First-principles data

Compound & Space group & Case & lab value & Functional & Remark & Result \\
\hline
tetragonal ZrAl$_3$ & - & Zr$_{Al}$ (q = 0) (site 1 of 3), supercell of 40 atoms & - & r2SCAN & - & mean outward displacement of first-shell atoms from the defect site 0.044 angstrom; maximum host-atom displacement Δr$_{max}$ 0.084 angstrom \\
In$_2$AsBi & - & two-dimensional (2D) nanosheet & - & PBEsol+SOC & doubtful: the average over energy may be far from the value at the Fermi level itself, and can even change the other way & density of states within about 0.4 eV of the Fermi energy 0.271 states/eV per atom \\
monoclinic YNbO$_4$ & - & - & band gap = 4.55 eV (monoclinic fergusonite, powder, UV-vis diffuse reflectance) & HSE06@PBE & - & calculated bandgap 5.7 eV \\
bcc W & - & (111)-oriented surface, film thickness 4.6 Å & - & RPBE & doubtful & density of states within about 0.2 eV of the Fermi energy 0.601 states/eV per atom \\
B2 RbCl & - & - & RbCl (Fm-3m): volume = 35.63 Å³/atom (diffraction) & MACE-MPA-0 (machine-learned potential) & - & V/N 32 Å³/atom \\
TaVNb$_2$O$_{10}$ (tantalum vanadium niobium oxide) & Pm & - & - & PBE & - & density ρ 4.051 g/cm3; ⟨d$_{NN}$⟩ 1.813 angstrom; cell parameter a 5.616 angstrom; unit cell dimension b 3.517 angstrom; lattice parameter c 11.99 angstrom; lattice angle β of the conventional cell 90.94 ° \\
NiAs$_2$ (nickel arsenide) & Fm-3m & (111)-oriented surface, film thickness 16.7 Å & - & PBEsol & - & ⟨d$_{NN}$⟩ 2.485 angstrom; separation of the film's two opposite outermost atomic planes 14.89 angstrom; minimum interatomic distance 2.464 angstrom \\
wurtzite InSb & - & (11-20)-oriented surface, film thickness 11.7 Å & - & PBE & - & surface energy σ 0.3 J/m^2 \\